Relaxed structures from a DFT study of interstitial C in NbO2 (I41/a)

They can include metastable forms and reference structures, such as a clean host or a free molecule. Learned potentials proposed many of the starting structures, and made any amorphous part.

A periodic cell (CNb64O128, charge +4), relaxed in r2SCAN:
193
Lattice="6.8629 6.8629 8.9857 -6.8629 6.8629 8.9857 0 -13.7257 5.9905" pbc="T T T"
O -0.365 -5.143 2.958
O 0.362 -1.596 2.961
O -0.244 1.605 2.956
Nb 1.781 1.836 3.045
Nb -1.791 1.833 4.291
O -1.665 -3.231 4.401
O 1.76 0.3 4.38
O 1.002 3.108 4.524
O -1.797 -0.163 4.589
C 2.46 3.181 4.63
Nb 1.713 -1.653 4.699
Nb 1.834 -5.095 5.81
Nb -1.852 -1.741 5.837
O 0.262 -8.598 5.94
Nb 1.693 1.703 5.91
O -0.294 -12.026 5.965
O -0.377 1.581 6.021
O -3.219 1.733 5.986
O -0.166 -5.077 6.06
O 0.167 -1.655 6.085
O 3.757 1.453 6.155
Nb -1.734 -5 7.318
Nb -1.824 1.573 7.312
O 5.092 3.591 7.344
O 1.684 -6.526 7.417
Nb 1.729 -1.816 7.366
Nb 1.741 5.334 7.406
Nb 1.721 -8.435 7.501
O -1.698 -7.044 7.499
O 1.739 -3.745 7.524
O -1.727 -3.065 7.517
O -1.793 -0.351 7.514
O 1.659 3.112 7.47
O -1.669 3.64 7.464
O 1.685 0.318 7.559
Nb -5.128 5.233 7.684
Nb -1.698 -8.626 8.745
Nb -5.08 1.749 8.784
Nb 5.052 5.094 8.806
Nb -1.581 5.16 8.795
O -3.108 -5.165 8.943
O -0.34 -5.163 8.932
O 3.595 -5.193 8.901
O -3.621 -1.73 8.946
O -0.416 1.718 8.928
Nb 1.535 1.741 8.887
O -3.112 1.774 8.932
O 3.068 5.046 8.928
O 0.388 5.107 8.942
O 0.251 -8.603 8.978
O 0.367 -1.656 8.977
O 3.093 -1.639 8.98
O 3.605 1.737 9
O -3.587 5.226 9.043
Nb 1.579 -5.138 9.14
Nb -1.571 -1.698 9.135
Nb 1.757 -8.607 10.296
Nb -5.153 -1.569 10.309
O -1.643 -7.236 10.399
O 1.747 -3.57 10.383
O -1.72 -3.256 10.412
O -1.759 -0.151 10.422
Nb 5.108 1.893 10.369
O -1.74 3.819 10.419
Nb -5.129 5.035 10.376
O 5.088 6.492 10.388
O 1.729 6.967 10.405
O -5.107 7.208 10.431
O -1.695 -9.965 10.518
O 5.172 -3.256 10.536
O 5.169 -0.153 10.511
O -5.144 0.361 10.452
O 1.694 0.383 10.454
O 1.71 3.035 10.45
O -5.12 3.123 10.488
O 5.133 3.833 10.536
O -1.586 6.539 10.463
O 1.789 -6.617 10.576
Nb -1.739 -5.297 10.569
Nb -1.739 1.889 10.623
Nb 1.718 -1.573 10.652
Nb 1.734 5.025 10.659
Nb -5.327 -5.147 11.804
Nb -1.852 -1.702 11.793
Nb 5.3 -1.694 11.807
O -3.006 8.453 11.824
Nb 1.501 8.553 11.799
O -3.309 -5.178 11.945
O -0.166 -5.087 11.929
Nb 1.865 -5.055 11.856
O -3.279 1.739 11.9
O -0.192 1.734 11.918
O 0.179 5.073 11.932
O 3.558 8.59 11.922
O -3.716 -8.528 12.017
O 0.356 -8.523 12.006
O 3.805 -5.11 12.01
O -6.465 -1.696 12.027
O -3.812 -1.723 12.004
O 0.152 -1.706 12.029
O 3.277 -1.67 12.019
O 3.754 1.716 11.991
O 3.269 5.144 11.959
O -3.773 5.203 11.965
Nb -1.771 -8.54 12.069
O 3.132 -8.447 12.069
Nb -5.302 1.705 12.107
Nb -1.841 5.169 12.13
Nb 5.297 5.213 12.13
Nb 1.824 1.71 12.165
O -0.461 8.652 12.218
Nb -1.731 -5.005 13.188
Nb 1.725 -1.833 13.307
Nb -1.749 1.624 13.29
O -5.173 3.282 13.347
Nb 1.721 5.263 13.314
O 5.157 -3.07 13.438
O 5.207 -0.32 13.447
O -1.72 6.716 13.45
O 5.094 -7.073 13.462
O -1.669 -7.02 13.508
O -5.17 -6.506 13.501
O 1.721 -6.481 13.492
O -5.159 -3.805 13.488
O 1.758 -3.762 13.542
O -1.77 -3.069 13.461
O -1.768 -0.325 13.472
O -5.134 0.193 13.467
O -1.749 3.641 13.544
O 1.66 7.205 13.484
Nb -2.115 8.779 13.523
O 1.674 9.928 13.486
Nb 5.163 -5.006 13.646
Nb -5.133 -1.829 13.614
O 1.685 0.186 13.557
Nb 5.163 1.613 13.644
O 1.692 3.248 13.552
O -0.329 -5.102 14.739
Nb -1.56 5.201 14.813
Nb 1.541 1.716 14.856
O -0.462 8.593 14.911
Nb -4.917 -5.184 15.034
O -3.023 -5.154 14.963
O 3.706 -5.142 14.956
O -3.688 -1.755 14.955
Nb -1.549 -1.709 15.05
O 0.372 -1.709 14.981
O 3.096 -1.68 14.952
O -0.392 1.738 14.956
O 3.604 1.723 14.972
O -3.107 1.754 14.976
O 3.079 5.131 14.981
O -3.603 5.245 15.039
O 0.369 5.167 14.993
Nb 5.023 -1.693 15.08
Nb 1.466 8.562 15.077
Nb 1.606 -5.135 15.185
O 5.164 -3.283 16.329
O -1.71 -0.16 16.339
O 1.713 10.136 16.334
Nb -1.339 -5.271 16.436
O -5.141 -3.71 16.378
O -1.708 -3.249 16.438
O -1.751 3.82 16.434
O 1.724 7.057 16.424
O 1.693 -3.555 16.463
O 1.72 0.347 16.466
O 1.728 3.062 16.466
O -1.624 6.522 16.494
Nb 5.109 -5.308 16.606
Nb 1.767 -1.586 16.642
Nb -1.736 1.89 16.598
Nb 1.724 5 16.617
Nb -1.687 8.445 16.697
Nb -1.687 -1.67 17.721
O -3.636 -1.545 17.939
O -0.188 1.716 17.877
O 0.181 5.119 17.9
O 0.178 12.002 18.026
O 0.236 -1.678 18.08
O 3.251 -1.739 18.122
Nb 1.819 1.715 18.145
Nb -1.835 5.161 18.13
O -0.166 8.672 18.123
Nb -1.729 1.601 19.282
O -1.745 -3.038 19.433
Nb 1.735 -1.869 19.403
O -1.713 -0.326 19.475
O 1.68 0.171 19.509
O 1.659 3.266 19.51
O 0.333 -1.682 21.005
O -0.418 1.686 21.02
Nb -1.601 -1.695 21.067

A periodic cell (CNb64O128), relaxed in r2SCAN:
193
Lattice="6.8629 6.8629 8.9857 -6.8629 6.8629 8.9857 0 -13.7257 5.9905" pbc="T T T"
Nb 1.537 1.761 2.832
O -0.382 -5.159 2.945
O 0.363 -1.7 2.986
O -0.401 1.687 3.004
O -1.695 -3.288 4.471
O -1.703 -0.186 4.464
O 1.715 0.376 4.463
O 1.722 3.142 4.481
Nb -1.751 1.865 4.633
Nb 1.716 -1.548 4.668
O 0.192 -8.593 5.806
Nb 1.854 -5.144 5.805
Nb -1.834 -1.725 5.821
O -0.209 -12.095 5.935
O -3.289 1.721 5.92
O -0.195 1.716 5.907
O -0.159 -5.161 6.032
O 0.183 -1.723 6.05
O 3.759 1.751 5.972
Nb 1.815 1.755 6.148
Nb 1.717 -8.448 7.234
Nb -1.719 -5.002 7.308
Nb 1.735 -1.848 7.334
Nb -1.742 1.596 7.306
O 1.541 -10.467 7.464
O -1.73 -10.126 7.53
O 1.717 -6.528 7.489
O 1.755 -3.794 7.494
O -1.699 -3.061 7.486
O -1.708 -0.35 7.475
O 1.716 0.195 7.519
O -4.998 3.254 7.528
O 1.595 3.281 7.506
O -1.739 3.573 7.515
O 5.051 3.764 7.543
Nb 1.288 5.293 7.472
O -1.761 -7.037 7.56
Nb -5.192 5.304 7.714
Nb -5.025 1.689 8.814
Nb 1.545 1.733 8.821
Nb -1.631 5.169 8.771
Nb -1.514 -8.576 8.868
O -0.352 -5.143 8.945
O -3.058 -5.035 8.948
O -3.588 -1.692 8.947
O 0.402 -8.556 8.989
O 3.65 -5.213 8.962
O 0.394 -1.694 8.966
O 3.1 -1.712 8.957
O -3.093 1.671 9.001
O -0.383 1.719 8.995
O 3.602 1.778 8.995
Nb 4.874 5.037 8.99
O -3.633 5.147 9.027
O 2.965 5.181 8.981
Nb 1.591 -5.145 9.117
Nb -1.545 -1.696 9.106
O 0.318 5.162 9.188
Nb -5.155 -1.581 10.282
Nb 5.131 1.697 10.306
Nb -5.171 5.002 10.35
Nb 2.047 -8.626 10.448
O -1.742 -7.194 10.445
O 1.731 -3.592 10.392
O -1.667 -3.23 10.414
O -1.683 -0.163 10.41
O 1.742 0.357 10.445
O -1.76 -9.923 10.458
O 4.052 -7.395 10.483
O 1.587 -6.654 10.485
O 5.162 -0.28 10.514
O -5.187 0.349 10.502
O -5.145 3.062 10.488
O 1.714 3.091 10.469
O 5.097 3.739 10.48
O -1.729 3.81 10.467
O 5.109 6.481 10.463
O -1.74 6.554 10.473
O 1.68 7.051 10.473
Nb -1.725 -5.261 10.608
Nb 1.748 -1.569 10.63
Nb -1.735 1.879 10.63
O -5.145 7.055 10.552
Nb 1.711 5.024 10.743
O 0.319 -8.581 11.724
Nb -5.299 -5.176 11.767
Nb 1.834 -5.11 11.809
Nb 5.317 -1.87 11.795
Nb -1.818 -1.692 11.775
Nb 1.824 8.652 11.824
O -3.75 -1.694 11.944
O -3.267 1.695 11.937
O -0.173 1.701 11.906
O 3.784 1.685 11.949
O -3.807 -8.509 12
O 3.781 -5.251 12.01
O -3.28 -5.069 11.964
O -0.185 -5.069 12.006
O 3.297 -1.755 11.99
O 0.198 -1.723 12.009
O -3.785 5.16 11.981
O 0.162 5.175 12.015
O 3.28 5.172 11.991
O 3.765 8.535 11.983
O -3.291 8.645 11.976
O -0.203 8.588 11.994
Nb -1.711 -8.554 12.139
Nb -5.306 1.718 12.138
Nb 1.845 1.728 12.133
Nb -1.865 5.153 12.119
O 2.962 -8.688 12.159
Nb 5.299 5.125 12.171
Nb -1.75 -5.016 13.281
Nb 1.759 -1.859 13.279
Nb -1.718 1.566 13.301
Nb -1.752 8.629 13.279
O -5.148 -6.498 13.437
O 1.621 -6.529 13.439
O -5.166 -3.823 13.421
O 5.162 -0.394 13.422
O -5.14 0.169 13.429
O -5.152 3.279 13.424
Nb 1.732 5.355 13.373
O 1.616 10.048 13.407
O 5.085 -7.259 13.518
O -1.777 -6.955 13.526
O 1.768 -3.795 13.503
O 5.106 -3.148 13.515
O -1.709 -3.024 13.484
O -1.686 -0.372 13.488
O 1.744 0.173 13.507
O 1.703 3.29 13.487
O -1.705 3.584 13.499
O 1.679 7.28 13.504
Nb 5.112 -5.067 13.629
Nb -5.088 -1.893 13.552
Nb 5.154 1.518 13.619
O -1.751 6.673 13.561
Nb 1.561 1.738 14.783
Nb -1.575 5.097 14.827
O 3.585 -5.245 14.938
O -0.39 -5.078 14.946
O -3.589 -1.744 14.929
O 3.153 -1.698 14.932
O -0.406 8.672 14.949
O -3.116 -5.042 14.963
O 0.431 -1.697 14.958
O -3.07 1.688 14.98
O -0.382 1.661 15
O 3.61 1.724 14.981
O -3.597 5.158 15.015
O 0.349 5.165 14.993
O 3.097 5.168 14.993
Nb -5.043 -5.163 15.125
Nb 1.539 -5.166 15.138
Nb -1.488 -1.775 15.061
Nb 1.55 8.686 15.114
Nb 5.129 -1.71 15.154
Nb 5.115 -5.284 16.318
O 1.681 7.08 16.343
O 1.812 -3.606 16.373
O -1.763 -0.299 16.373
O 1.772 0.388 16.426
O 1.718 3.125 16.379
O -1.735 3.708 16.439
O -1.642 -3.143 16.451
Nb 1.932 -1.551 16.547
O -1.725 6.528 16.477
Nb -1.747 -5.24 16.604
Nb -1.727 1.742 16.648
Nb 1.731 5.062 16.624
Nb -1.742 8.422 16.579
O 0.411 -1.785 17.725
O -3.765 -1.889 17.757
O -0.169 1.73 17.862
O 0.158 5.16 17.882
O 3.143 -1.72 17.985
Nb -1.659 -1.607 18.025
O -0.202 8.657 17.973
O 0.133 12.027 18.038
Nb 1.847 1.803 18.062
Nb -1.835 5.006 18.139
O 1.969 0.24 19.289
Nb -1.654 1.202 19.399
O -1.671 3.435 19.437
O -1.881 -3.089 19.504
C -0.476 -0.56 19.538
O 1.687 3.278 19.523
Nb 1.456 -1.667 19.644
Nb -1.736 -1.632 20.897
O -0.376 1.712 21.05
O 0.375 5.123 20.964
O 0.271 -2.068 21.243

A periodic cell (CNb64O128, charge +6), relaxed in r2SCAN with forces of up to 0.11 eV/Å left:
193
Lattice="6.8629 6.8629 8.9857 -6.8629 6.8629 8.9857 0 -13.7257 5.9905" pbc="T T T"
Nb 1.594 1.68 2.743
O -0.383 -5.115 3.024
O 0.424 -1.748 3.041
O -0.331 1.629 3.003
O 1.717 3.046 4.302
O -1.651 -3.08 4.486
Nb 1.8 -1.496 4.527
O -1.641 -0.306 4.459
O 1.76 0.372 4.52
Nb -1.701 1.856 4.59
O -0.139 -12.012 5.91
O 0.354 -1.705 5.938
O -3.261 1.651 5.851
O 0.187 -8.551 5.967
O -0.33 -5.082 5.975
O -0.164 1.715 5.972
O 3.772 1.801 5.996
Nb 1.86 2.049 6.023
Nb 1.839 -5.037 6.106
Nb -1.649 -1.678 6.085
O -1.735 -7.068 7.349
Nb -1.757 1.75 7.261
Nb 1.727 5.086 7.325
Nb 1.728 -8.479 7.412
O -1.91 -3.19 7.357
O 1.822 0.411 7.377
O 1.63 -6.49 7.452
O 1.8 -3.73 7.477
O -1.85 -0.215 7.51
O -1.684 -10.144 7.577
Nb -1.706 -5.127 7.649
Nb 1.668 -1.642 7.649
O -1.775 3.656 7.622
Nb -5.122 5.215 7.627
O 1.676 3.103 7.745
Nb -1.572 -8.554 8.818
Nb -5.031 1.704 8.809
Nb 5.046 5.155 8.8
O -3.205 -5.161 8.948
O 3.639 -5.225 8.873
Nb -1.784 -1.717 8.874
O -0.38 1.751 8.947
O 3.612 1.779 8.937
Nb -1.553 5.209 8.853
O 0.355 -8.542 9.044
O -0.207 -5.069 8.964
O -3.857 -1.784 9.003
O 3.203 -1.713 8.966
O 0.263 -0.796 9.024
Nb 1.544 1.505 9.01
O -3.111 1.703 9.022
O -3.59 5.108 9.017
O 0.361 5.115 9.034
O 3.124 5.116 9.005
C 0.204 -2.256 9.098
Nb 1.74 -5.164 9.286
Nb 5.106 1.856 10.307
Nb -5.122 4.975 10.286
O -1.708 -9.953 10.409
Nb -1.716 -5.233 10.411
Nb -5.488 -1.659 10.415
Nb 1.712 -1.627 10.392
O -1.701 -7.148 10.524
O 5.143 -3.296 10.506
O -1.816 -0.297 10.511
O -5.209 0.3 10.507
O 1.747 2.997 10.463
O -1.744 3.776 10.48
O 5.184 3.831 10.529
O -1.755 6.517 10.509
O 5.21 6.493 10.508
O -5.082 6.966 10.488
O 1.7 6.985 10.468
O 1.669 -6.712 10.558
O 1.866 -3.668 10.623
O -1.909 -3.152 10.599
O 5.084 -0.105 10.553
O 1.92 0.413 10.62
Nb -1.723 1.865 10.583
O -5.129 3.028 10.562
Nb 1.754 4.942 10.589
Nb 1.738 -8.743 10.705
Nb 5.246 -1.707 11.784
Nb 1.85 8.541 11.818
O 0.136 -8.669 11.938
Nb -5.267 -5.178 11.891
Nb 1.881 -5.223 11.939
Nb -1.95 -1.681 11.872
O -0.147 1.69 11.88
O 0.181 5.072 11.861
O 3.272 5.138 11.943
O -3.768 -8.637 11.952
O 3.319 -8.551 11.962
O 3.811 -5.228 11.988
O -3.143 -5.136 12.025
O -0.272 -5.075 11.983
O 0.267 -1.683 12.001
O 3.159 -1.735 12.025
O -3.863 -1.621 11.984
Nb -5.274 1.64 12.023
O -3.239 1.676 11.96
O -3.767 5.059 12.026
O 3.788 8.501 11.973
O -3.255 8.556 12.044
O -0.187 8.554 12.017
Nb -1.829 -8.584 12.132
O -6.505 -1.643 12.146
O 3.805 1.859 12.061
Nb 5.292 5.14 12.075
Nb 1.834 1.769 12.224
Nb -1.766 5.128 12.164
Nb -1.689 -5.002 13.338
Nb 1.702 -1.883 13.315
Nb -1.682 1.621 13.281
Nb 1.714 5.236 13.271
Nb -1.715 8.743 13.329
O 5.228 -7.042 13.418
O 5.154 -3.088 13.411
O -1.689 -0.347 13.44
O -1.718 -7.025 13.481
O -5.095 -6.559 13.46
O 1.657 -6.625 13.495
O 1.681 -3.816 13.528
O -5.089 -3.739 13.49
O -1.741 -3.025 13.456
O 5.129 -0.331 13.47
O 1.768 0.198 13.531
O -5.186 0.371 13.518
O -5.177 3.023 13.485
O -1.795 6.673 13.515
O 1.678 7.157 13.467
O 1.717 9.879 13.484
Nb 5.156 -5.024 13.639
Nb 5.156 1.574 13.58
O -1.713 3.602 13.591
Nb -5.124 -1.832 13.703
O 1.715 3.262 13.683
O -0.392 -5.16 14.936
O 3.604 -5.194 14.933
O -3.041 -5.127 14.919
O 3.083 -1.761 14.912
O 0.407 -1.694 14.932
O -3.108 1.681 14.914
Nb 1.619 1.669 14.921
O 3.76 1.717 14.928
O -3.755 5.102 14.946
Nb -1.641 5.173 14.87
O 3.185 5.2 14.865
O -0.356 8.52 14.922
O -3.592 -1.599 14.987
O -0.317 1.69 14.967
O 0.331 5.162 14.98
Nb -4.997 -5.2 15.1
Nb 1.582 -5.24 15.124
Nb 5.024 -1.795 15.093
Nb -1.544 -1.695 15.128
Nb 1.58 8.508 15.109
Nb 5.171 -5.274 16.299
Nb 1.854 4.971 16.329
O 1.724 -3.654 16.387
O -5.155 -3.616 16.435
O -1.706 -3.251 16.397
O -1.679 -0.168 16.424
O 1.723 10.07 16.369
O -1.632 10.486 16.39
O 1.779 0.301 16.493
O 1.757 3.053 16.534
O -1.753 3.799 16.457
O -1.743 6.533 16.46
O 1.738 7.009 16.509
Nb -1.736 -5.263 16.636
Nb 1.764 -1.651 16.633
Nb -1.719 1.872 16.554
Nb -1.696 8.479 16.625
O 0.32 5.112 17.694
Nb -1.823 -1.707 17.793
O -0.199 1.712 17.836
O -3.766 -1.689 18.004
O 0.209 -1.735 18.003
O 0.198 11.961 18.006
O 3.283 -1.69 18.062
O -0.179 8.609 18.06
Nb 1.71 1.666 18.214
Nb -1.622 5.177 18.155
Nb 1.733 -1.913 19.33
Nb -1.7 1.586 19.312
O -1.652 -0.345 19.441
O -1.706 -3.057 19.457
O 1.69 3.251 19.538
O 1.742 0.148 19.57
O 0.403 -1.733 20.939
O -0.331 1.712 20.976
Nb -1.551 -1.697 21.091

A periodic cell (CNb32O64, charge +2), relaxed in r2SCAN with forces of up to 0.26 eV/Å left:
97
Lattice="-6.8629 -6.8629 -2.9952 -6.8629 6.8629 -2.9952 0 0 -11.981" pbc="T T T"
O -11.886 0.184 -16.399
Nb -8.562 -2.123 -14.98
O -10.535 -1.764 -14.986
O -10.08 1.67 -14.95
O -7.047 1.691 -14.924
Nb -8.571 -5.123 -13.666
Nb -11.987 -1.534 -13.686
Nb -5.063 -1.55 -13.652
Nb -5.091 5.051 -13.693
Nb -8.567 1.485 -13.645
O -8.618 -0.488 -13.5
O -8.574 3.634 -13.474
O -5.085 -3.584 -13.409
O -11.964 0.367 -13.399
O -5.118 0.356 -13.446
O -5.182 3.125 -13.426
O -8.632 -3.137 -13.254
Nb -5.268 -5.127 -12.123
Nb -1.84 -1.745 -12.072
O -7.233 1.556 -12.068
Nb -8.546 5.052 -12.139
O -6.475 5.347 -12.064
O -10.623 -1.686 -11.98
O -6.54 -1.703 -12.04
O -3.761 -1.707 -11.957
O -9.936 1.659 -12.043
O -3.307 1.731 -12.01
O -7.209 -5.184 -11.948
Nb -8.444 -1.674 -11.826
Nb -11.878 1.769 -11.804
Nb -5.292 1.762 -11.806
O -5.193 0.201 -10.558
O -9.395 3.783 -10.594
O -5.082 -3.754 -10.516
O -8.622 -3.162 -10.516
O -8.589 -0.252 -10.482
O -1.602 -0.294 -10.522
C -7.897 3.802 -10.538
Nb -5.162 -1.817 -10.356
O -11.986 0.221 -10.436
Nb -8.58 1.824 -10.394
O -5.158 3.304 -10.394
O -7.04 -5.105 -9.067
O -10.649 -1.708 -9.051
O -6.713 -1.716 -9.092
O -3.658 -1.46 -9.062
Nb -5.04 1.701 -9.13
Nb -8.661 5.045 -9.051
O -3.096 1.621 -8.979
O -6.443 5.277 -9
Nb -8.695 -1.716 -8.898
O -7.065 1.546 -8.936
O -10.076 1.696 -8.933
Nb -5.163 -1.553 -7.674
Nb -8.56 1.839 -7.647
Nb -5.132 5.017 -7.616
O -8.537 -3.254 -7.511
O -1.714 -0.367 -7.478
O -8.605 -0.178 -7.511
O -11.96 0.362 -7.515
O -5.181 3.077 -7.464
O -8.487 3.832 -7.466
O -5.177 -3.553 -7.396
Nb -11.975 -1.553 -7.353
O -5.161 0.362 -7.423
Nb -1.723 1.635 -7.355
Nb -8.389 -1.707 -6.243
Nb -5.277 -5.124 -6.138
O -7.215 -5.176 -5.957
O -10.424 -1.71 -6.017
O -3.79 -1.594 -5.976
O -9.89 1.736 -6.025
O -7.222 1.71 -6.023
O -3.231 1.714 -6.016
O -6.47 5.172 -6.025
O -6.481 -1.668 -5.95
Nb -11.864 1.718 -5.805
Nb -5.275 1.708 -5.8
Nb -8.425 5.135 -5.751
O -8.57 -3.087 -4.714
Nb -1.689 1.551 -4.623
O -5.121 3.283 -4.57
O -5.09 -3.774 -4.479
O -8.542 -0.454 -4.463
O -1.601 -0.384 -4.526
O -8.516 3.586 -4.48
Nb -5.077 -1.841 -4.401
O -5.188 0.211 -4.424
Nb -8.565 1.471 -4.375
Nb -8.566 -5.038 -4.275
O -3.536 -1.699 -3.091
Nb -5.001 1.785 -3.127
O -6.947 -5.142 -3.041
O -6.64 -1.767 -2.97
O -3.064 1.681 -2.976
O -6.634 5.135 -3.011
O -1.668 -0.213 -1.452

A periodic cell (CNb32O64, charge +2), relaxed in r2SCAN with forces of up to 0.11 eV/Å left:
97
Lattice="-6.8629 -6.8629 -2.9952 -6.8629 6.8629 -2.9952 0 0 -11.981" pbc="T T T"
O -11.925 0.243 -16.481
O -10.691 -1.76 -15.139
O -9.9 1.84 -15.011
O -7.033 -5.034 -14.931
Nb -8.739 -1.656 -14.912
O -7.304 1.668 -14.889
Nb -5.189 4.918 -13.754
Nb -5.159 -1.655 -13.654
O -8.638 -3.212 -13.535
Nb -11.979 -1.606 -13.452
O -8.659 -0.144 -13.504
O -11.901 0.357 -13.506
O -8.531 3.895 -13.505
O -5.297 0.309 -13.448
Nb -8.661 1.945 -13.445
O -5.23 3.024 -13.363
O -5.079 -3.618 -13.284
Nb -8.411 -1.689 -12.252
Nb -5.304 -5.198 -12.108
O -3.348 1.68 -12.066
O -6.492 5.162 -12.099
O -7.202 -5.165 -12.01
O -6.509 -1.752 -11.953
O -10.466 -1.691 -12.04
O -3.727 -1.582 -11.991
Nb -1.805 -1.323 -11.983
O -9.964 1.728 -11.975
O -7.265 1.709 -12.022
Nb -11.974 1.706 -11.801
Nb -5.274 1.662 -11.758
Nb -8.426 5.113 -11.729
O -8.634 -3.093 -10.735
Nb -1.784 1.599 -10.674
O -5.043 -3.829 -10.519
O -8.538 -0.423 -10.51
O -5.208 0.122 -10.465
O -5.194 3.234 -10.479
O -8.549 3.597 -10.483
O -12.036 0.151 -10.449
Nb -8.611 -5.048 -10.319
Nb -5.107 -1.894 -10.338
Nb -8.586 1.483 -10.338
O -1.788 -0.347 -10.238
O -7.008 -5.114 -9.105
O -10.577 -1.654 -9.126
Nb -5.045 1.683 -9.104
O -6.67 5.146 -9.13
Nb -8.675 -2.109 -9.012
O -6.7 -1.838 -9.028
O -3.587 -1.776 -8.989
O -10.112 1.618 -8.986
O -7.103 1.659 -8.905
O -3.135 1.683 -8.938
Nb -5.137 5.025 -7.784
Nb -8.601 -5.027 -7.686
Nb -5.16 -1.596 -7.657
Nb -11.966 -1.555 -7.585
Nb -8.636 1.474 -7.648
O -8.586 -0.465 -7.5
O -1.655 -0.285 -7.46
O -8.575 3.562 -7.497
O -5.142 -3.621 -7.41
O -5.229 0.332 -7.41
O -12.055 0.432 -7.419
O -5.19 3.089 -7.432
O -8.613 -3.062 -7.268
Nb -8.448 5.135 -6.253
Nb -5.352 -5.167 -6.136
O -3.284 1.511 -6.064
O -6.491 5.171 -6.084
O -7.261 -5.121 -5.971
O -6.549 -1.714 -5.993
O -3.784 -1.701 -6.044
O -10.547 -1.545 -6.032
O -7.261 1.663 -6.025
Nb -1.866 -1.776 -5.912
O -9.909 1.773 -5.899
Nb -5.239 1.742 -5.842
Nb -8.457 -1.656 -5.744
O -5.07 -3.782 -4.586
O -1.645 -0.22 -4.578
O -4.385 3.229 -4.64
O -8.624 -3.151 -4.49
O -8.574 -0.176 -4.464
O -5.203 0.198 -4.507
Nb -8.484 1.969 -4.491
O -8.496 3.897 -4.46
Nb -5.134 -1.841 -4.331
C -5.617 3.42 -3.983
O -6.718 -1.765 -3.077
Nb -5.052 1.664 -3.053
O -3.585 -1.699 -2.959
O -3.109 1.65 -2.976
O -6.646 5.559 -2.957
Nb -5.08 -5.063 -2.885
O -1.682 -0.335 -1.725
Nb -1.747 1.618 -1.311

A periodic cell (CNb32O64, charge +4), relaxed in r2SCAN with forces of up to 0.17 eV/Å left:
97
Lattice="-6.8629 -6.8629 -2.9952 -6.8629 6.8629 -2.9952 0 0 -11.981" pbc="T T T"
Nb -11.794 -1.846 -16.566
O -11.901 0.239 -16.469
Nb -8.413 5.177 -15.164
O -7.031 -5.026 -15.036
O -9.979 1.702 -14.957
Nb -8.645 -1.927 -14.92
O -10.662 -1.804 -14.902
O -7.129 1.631 -14.932
O -6.479 5.189 -14.787
Nb -5.084 -1.63 -13.585
Nb -8.548 1.734 -13.635
O -8.643 -0.329 -13.535
O -5.215 3.096 -13.459
O -11.872 0.319 -13.446
O -5.139 0.308 -13.404
O -8.564 3.748 -13.444
O -5.066 -3.613 -13.205
O -8.614 -3.182 -13.234
O -6.437 5.313 -12.1
O -7.178 -5.211 -11.981
Nb -5.235 -5.208 -12.028
O -10.629 -1.728 -12.04
O -6.556 -1.704 -11.981
O -3.571 -1.665 -11.991
Nb -8.511 -1.601 -12.018
O -7.267 1.597 -12.048
O -9.876 1.657 -12.001
O -3.308 1.716 -12.025
Nb -11.895 1.685 -11.79
Nb -5.265 1.698 -11.809
Nb -4.978 -1.859 -10.644
Nb -1.74 1.721 -10.648
O -9.42 3.842 -10.563
O -8.605 -3.104 -10.492
O -8.569 -0.337 -10.458
O -1.648 -0.272 -10.477
O -5.264 0.179 -10.465
C -7.97 3.819 -10.494
Nb -5.433 5.248 -10.47
Nb -8.544 -5.039 -10.406
O -5.099 -3.809 -10.428
Nb -11.735 -1.895 -10.439
O -11.883 0.19 -10.428
Nb -8.597 1.766 -10.394
O -5.157 3.231 -10.426
O -6.466 -1.79 -9.196
O -3.838 -1.559 -9.098
Nb -5.069 1.667 -9.087
O -7.025 -5.245 -9.045
Nb -1.78 -1.705 -9.044
O -7.168 1.647 -8.999
O -3.111 1.635 -8.975
O -9.953 1.758 -8.998
O -10.531 -1.766 -8.901
O -6.426 5.276 -8.865
Nb -8.408 -1.732 -8.796
O -8.616 -0.122 -7.613
O -5.113 -3.607 -7.485
Nb -5.484 -1.599 -7.456
Nb -12.109 -1.547 -7.498
O -1.72 -0.358 -7.496
O -5.21 0.305 -7.452
O -5.156 3.054 -7.48
O -8.509 3.8 -7.542
O -8.573 -3.304 -7.427
O -11.993 0.376 -7.394
Nb -8.539 1.784 -7.364
Nb -8.437 -1.678 -6.222
O -6.43 5.147 -6.183
Nb -5.257 -5.144 -6.094
O -10.531 -1.651 -6.067
O -3.202 1.62 -6.135
O -7.177 -5.145 -6.006
Nb -1.883 -1.745 -5.99
O -7.068 1.725 -6.031
O -10.024 1.832 -6.035
O -3.871 -1.608 -5.914
O -6.504 -1.75 -5.756
Nb -8.376 5.135 -5.795
Nb -5.108 1.706 -5.742
Nb -1.71 1.613 -4.651
O -8.685 -3.046 -4.64
Nb -8.56 1.536 -4.592
O -5.082 -3.792 -4.521
O -1.675 -0.359 -4.497
O -8.604 -0.399 -4.421
O -5.226 0.168 -4.448
O -5.174 3.267 -4.377
O -8.458 3.57 -4.419
Nb -8.605 -5.008 -4.318
Nb -5.073 -1.859 -4.25
Nb -4.997 1.685 -3.081
O -3.509 -1.767 -2.972
O -3.082 1.655 -2.969
O -6.673 -1.834 -2.931
Nb -5.121 -5.038 -2.773
O -1.629 -0.142 -1.534
